Q: What does SevenNet-0 (machine-learned potential) give for SnGe$_2$SiO$_8$ (C2)?
A: The G$_H$ is 20.16 GPa, the aggregate Young's modulus Y (VRH) is 42.44 GPa, the ν$_{VRH}$ is 0.052, the polycrystalline longitudinal sound velocity is 3.473 km s⁻¹, the transverse wave speed c$_T$ in a polycrystalline solid is 2.387 km s⁻¹ and the Debye temperature (elastic) is 304.4 K.

Q: What does GGA-PBE give for YSc$_2$AlN$_4$ (C2/m)?
A: The unit-cell parameter a is 10.62 angstrom, the lattice constant b is 3.199 angstrom, the lattice parameter c is 5.591 angstrom, the calculated density is 4.640 g/cc, the average nearest-neighbor distance is 2.207 angstrom and the interaxial angle β in the conventional cell is 99.45 °.

Q: What does PET-OMat-S+D3(BJ) (machine-learned potential) give for ordered In$_{0.5}$Ga$_{0.5}$As (Cm) (ordering with Cm symmetry, 56% of pairs unlike)?
A: The formation energy is -0.21 eV/atom.

Q: What does rev-vdW-DF2 give for H$_2$S (hydrogen sulfide) (P4$_2$nm) (remark: doubtful)?
A: The directional harmonic mean hole mass ⟨1/m$_h$*⟩⁻¹ is 1.212 m_0.

Experimentally, unstrained Zn3P2 (P42/nmc) has a volume of 18.59 Å³/atom (diffraction).
Q: What does PET-OMat-S (machine-learned potential) give for α-Zn3P2 (P42/nmc) (+3% biaxial strain in the (100) plane)?
A: The volume is 19.7 Å³ per atom.

Q: What does GGA-PBEsol give for MnFePtCo (P4mm) (remark: doubtful)?
A: The formation energy is -0.07 eV/atom.

Q: What does r²SCAN give for wurtzite silicon carbide (remark: doubtful: it includes the strain energy of another functional's geometry)?
A: The E − E(Imm2) is -692.6 meV per atom.

Experimentally, unstrained GeO2 (P42/mnm) has a static permittivity of 14.5 (single crystal, in the basal plane, infrared reflectance).
Task: estimate the GGA-PBEsol result for rutile GeO2 (P42/mnm) (-1.2% biaxial strain in the (001) plane).
Answer: static dielectric constant κ 13.3

Task: estimate the PW91 result for HfMoN$_2$ (P3m1) (remark: doubtful: it includes the strain energy of another functional's geometry).
Answer: formation energy -1.06 eV/atom

Q: What does rev-vdW-DF2 give for SbB$_2$N$_3$ (P-3m1)?
A: The formation energy is 0.00 eV/atom.

Q: What does GGA-PBEsol give for NiAl$_2$ (I4/mmm) (sheared by +2.25% between the [001] and [100] axes)?
A: The average nearest-neighbor distance is 2.520 angstrom, the minimum first-shell distance around Al is 2.515 angstrom and the maximum first-shell bond length around aluminum is 2.729 angstrom.

Q: What does HSE give for a sheet of NiPO3 (remark: not the ground state)?
A: The valence band maximum below the vacuum level is 8.50 eV.

Task: estimate the GGA-PBE result for Ti$_4$NiBi$_2$ (I4/mcm).
Answer: net magnetization 0.00 μ_B/atom

Q: What does MACE-MPA-0 (machine-learned potential) give for δ-tungsten mononitride (P-6m2) (-1.5% [11-20] uniaxial strain)?
A: The minimum optical phonon frequency ω$_{min}$ at the Γ point (imaginary modes negative) is 474.8 1/cm.

Q: What does GGA-PBEsol give for Bi2AlFeO6 (R3) (+3% uniaxial strain along [0001]) (remark: not the ground state)?
A: The mean transverse strain ε$_{trans}$ is -0.412 %.

Task: estimate the GGA-PBEsol result for a 2D sheet of ordered Mo$_{0.5}$W$_{0.5}$Te$_2$.
Answer: valence band maximum below the vacuum level 4.85 eV

Q: What does GGA-PBEsol give for Sr2HfGeO6 (Fm-3m)?
A: The minimum optical phonon frequency ω$_{min}$ at the Γ point (imaginary modes negative) is -102.5 1/cm, the ⟨ε$_∞$⟩ is 4.373, the static refractive index n(0) averaged over directions is 2.091 and the birefringence (n$_e$ − n$_o$) is 0.000.

Q: What does DFT-LDA give for CoNi3Si8 (Pmmm) (+1.12% shear strain between [001] and [100]) (remark: doubtful: the result may have an error that comes from the set-up or the analysis)?
A: The maximum first-shell bond length around silicon is 2.687 angstrom.

Task: estimate the GGA-PBEsol result for ZrGe$_2$SiO$_8$ (C2) (+3% (001) biaxial strain, out-of-plane dimension fixed).
Answer: energy relative to the unstrained structure 1.126 meV per atom and average in-plane normal stress (+ tensile, − compressive) 0.675 GPa

Q: What does MACE-MPA-0 (machine-learned potential) give for TiVWGe6 (P2) (+2.4% uniaxial strain along [010])?
A: The energy relative to the unstrained structure is 7.413 meV per atom and the uniaxial stress (+ tensile, − compressive) is 6.373 GPa.

Task: estimate the GGA-PBE result for Mn2K2RbF7 (I4/mmm) (under biaxial strain of +1% in the (001) plane) (remark: not the ground state; without LO-TO splitting).
Answer: highest-frequency Γ mode without LO–TO splitting 391 1/cm

Q: What does PW91 give for Tl2As2TiS6 (P-3)?
A: The formation energy is -0.56 eV/atom.

In the lab, CdS (F-43m) shows a volume of 24.81 Å³/atom (diffraction).
Q: What does PET-OMAD-S (machine-learned potential) give for zinc-blende cadmium sulfide?
A: The volume is 24.7 Å³ per atom.

Task: estimate the LDA (VWN) result for ordered Sr$_{0.25}$Ca$_{0.75}$F$_2$ (Pm-3m).
Answer: calculated bandgap 6.82 eV